PBEsol predicts that Y$_{2}$O$_{3}$ (yttrium(III) oxide) (space group P$\bar{4}$2$_{1}$c, No. 114) (+2.4% isotropic strain within the (110) plane) has a V/N of 18.1 Å³/atom. Measurements on unstrained Y2O3 (Ia-3) find a volume of 15.07 Å³/atom (298 K, diffraction).
SevenNet-0 (machine-learned potential) predicts that orthorhombic perovskite magnesium metatitanate (space group Pnma, No. 62) has an energy per atom referenced to the C2/m structure of 34.09 meV atom⁻¹.
PBEsol predicts that Al$_{2}$Au$_{3}$Cu$_{2}$Pd$_{2}$ (space group P3m1, No. 156) (under uniaxial strain of -0.75% in the [0001] direction) has an electronic density of states near the Fermi level (within about 0.2 eV) of 0.346 states/eV per atom, an energy relative to the unstrained structure of 0.437 meV atom⁻¹ and a uniaxial stress (tension positive) of -1.213 GPa.
LDA (VWN) gives ordered Mg$_{0.25}$Zn$_{0.75}$O (space group Amm2, No. 38) a hole effective mass m$_{h}$* harmonically averaged over directions of 0.601 mₑ.
SevenNet-0+D3(BJ) (machine-learned potential) gives YSc3O6 (space group R3) (+0.8% uniaxial strain along [0001]) a V/N of 12.8 Å³/atom.
PBE+D3(BJ) gives S$_{4}$SnW (space group Pmma, No. 51) (under uniaxial strain of +1% in the [010] direction) a V/N of 19.9 Å³/atom.
rev-vdW-DF2 predicts that Mg2CuGeO4 (space group Cm) (+1.5% uniaxial strain along [001]) has an electronic density of states near the Fermi level (within about 0.2 eV) of 0.340 states/eV per atom, an energy relative to the unstrained structure of 0.620 meV atom⁻¹ and a uniaxial stress (tension positive) of 1.411 GPa.
PBEsol predicts that Sr$_{2}$N (distrontium nitride) (space group R$\bar{3}$m, No. 166) has an electronic density of states near the Fermi level (within about 0.2 eV) of 0.322 states/eV per atom, a Fermi velocity averaged over the Fermi surface of 4.642 10⁵ m/s, a direction-averaged ω$_{p}$ of 2.545 eV, a Drude plasma frequency for light polarized in the basal plane of 3.014 eV, an intraband plasma frequency ω$_{p}$ (E ∥ c) of 1.122 eV and a mean ρ$_{0}$ × λ over crystal directions of 35.53 10⁻¹⁶ Ω m².
PBEsol predicts that hexagonal gallium(III) nitride (+1.5% [11$\bar{2}$0] uniaxial strain, lateral dimensions fixed) has a mean nearest-neighbour (NN) spacing of 1.953 Å, a d$_{min}$(N–first shell) of 1.953 Å and a longest N bond length in the first coordination shell of 1.959 Å.
PET-MAD-S 1.6 (machine-learned potential) predicts that rock-salt HfN (space group Fm-3m) has a G$_{VRH}$ of 130.2 GPa, an E$_{VRH}$ of 328.8 GPa, an elastic modulus C$_{11}$ of 534.7 GPa, an elastic modulus C$_{12}$ of 79.70 GPa, an elastic modulus C$_{44}$ of 87.97 GPa and a ν$_{H}$ of 0.263. Measurements on it find a shear modulus of 174 GPa (rock salt), a Young's modulus of 420 GPa (ceramic, 298 K, 5% porosity), a C11 of 679 GPa (295 K, neutron scattering), a C12 of 119 GPa (rock salt), a C44 of 150 GPa (295 K, neutron scattering) and a Poisson's ratio of 0.25 (cubic).
PBEsol gives ordered Sr$_{0.5}$Ca$_{0.5}$TiO$_{3}$ (space group Fm$\bar{3}$m, No. 225) a V/N of 11.6 Å³/atom.
MACE-MPA-0 (machine-learned potential) gives Sn2TeS (space group P4/mmm) (on the lattice of Pb2TeS) a lowest Γ-point phonon frequency excluding acoustic modes (imaginary reported as negative) of -143.2 cm⁻¹.